Simulation summary

DFT-r2SCAN run on hexagonal CoGeMn (P6_3/mmc, No. 194), +2.4% (10-10) biaxial strain finished: volume per atom = 13 Å^3/atom
PET-MAD-S 1.6 (machine-learned potential) run on AgAl2CaZn (Imm2, No. 44) finished: volume per atom = 20 Å^3/atom
optB88-vdW run on AuNi7 (Fm-3m, No. 225) finished: volume per atom = 12 Å^3/atom
rVV10 run on Al3Ga3S3Se2Te (P31m, No. 157), -2% (0001) biaxial strain finished: volume per atom = 24 Å^3/atom
DFT-r2SCAN run on AsFe4P3Te4 (P1, No. 1) finished: volume per atom = 17 Å^3/atom
DFT-r2SCAN run on Ta2WZr (P4/mmm, No. 123) finished: volume per atom = 19 Å^3/atom
DFT-PBEsol run on Cu2LaZn2 (I4/mmm, No. 139), +3% (110) biaxial strain finished: volume per atom = 18 Å^3/atom
HISS run on MgCdHg2S4 (I-42m) finished: volume per atom = 25 Å^3/atom
PET-OMat-S (machine-learned potential) run on SbSeY2 (R-3m, No. 166) finished: volume per atom = 27 Å^3/atom
DFT-HSE06 run on CaCu2Pb2Sc (P-3m1, No. 164), +1% (0001) biaxial strain finished: volume per atom = 23 Å^3/atom
DFT-r2SCAN run on Ga3La2Y (P4/mmm, No. 123) finished: volume per atom = 25 Å^3/atom
DFT-r2SCAN run on CaPd2As2 (I4/mmm) finished: volume per atom = 19 Å^3/atom
DFT-PBEsol run on Cu4IrNi (P4/mmm, No. 123) finished: volume per atom = 12 Å^3/atom
MACE-MPA-0 (machine-learned potential) run on F6NiSn (R-3, No. 148), at a pressure of 5 GPa finished: volume per atom = 12 Å^3/atom; vs experimental value: F6NiSn (R-3) at ambient pressure: volume 13.18 Å³/atom (diffraction)
MACE-MPA-0 (machine-learned potential) run on AuCuLi2Te2 (P-6m2, No. 187) finished: volume per atom = 22 Å^3/atom
BEEF-vdW run on ordered Mg0.75Zn0.25Se (R-3m, No. 166) finished: volume per atom = 21 Å^3/atom
PET-OMat-S (machine-learned potential) run on Ag2AuRbS2 (C2/m, No. 12) finished: volume per atom = 31 Å^3/atom
DFT-r2SCAN run on GaMgNi2 (P4/mmm, No. 123) finished: volume per atom = 13 Å^3/atom
DFT-PBEsol run on Mo (Im-3m), -0.8% biaxial strain in the (111) plane finished: volume per atom = 15 Å^3/atom; vs experimental value: unstrained Mo (Im-3m): volume 15.58 Å³/atom (diffraction)
DFT-PBEsol run on Sc2InGaN4 (P4mm) finished: volume per atom = 11 Å^3/atom
PET-OMAD-S+D3(BJ) (machine-learned potential) run on HfSSe (P3m1, No. 156), periodic 3/3 multilayer finished: volume per atom = 21 Å^3/atom
DFT-PBEsol run on In3Pd (Cmcm, No. 63) finished: volume per atom = 23 Å^3/atom
DFT-PBEsol run on Hf2NbRh6Zn3 (Immm), -0.75% uniaxial strain along [010] finished: volume per atom = 15 Å^3/atom
r2SCAN+D3(BJ) run on GeSi3Ti4Zr4 (I4mm, No. 107) finished: volume per atom = 17 Å^3/atom